GeBi2Te4 (I-4m2) by LDA => formation energy 0.00 eV/atom [experiment: GeBi2Te4 (R-3m): formation enthalpy -149.8 kJ/mol (powder, 298 K, EMF of concentration cells)]
Ca2Au3Sb3O8 (R32) by PBE => formation energy -1.03 eV/atom
In2EuSi2 (P4mm) by PBEsol => formation energy -0.01 eV/atom
AuBO2 (P3m1) by PBEsol => formation energy -0.93 eV/atom
CoCu2SiS4 (I-42m) by PET-OMat-S (machine-learned potential) (remark: not the ground state) => formation energy -0.40 eV/atom
Y6ScGaN8 (C2/m) by PBE (remark: doubtful: it includes the strain energy of another functional's geometry) => formation energy -1.47 eV/atom
Sn2Ni3Pt3 (P-4m2) by RPBE => formation energy -0.30 eV/atom
YSc4N5 (Immm) by r²SCAN => formation energy -2.11 eV/atom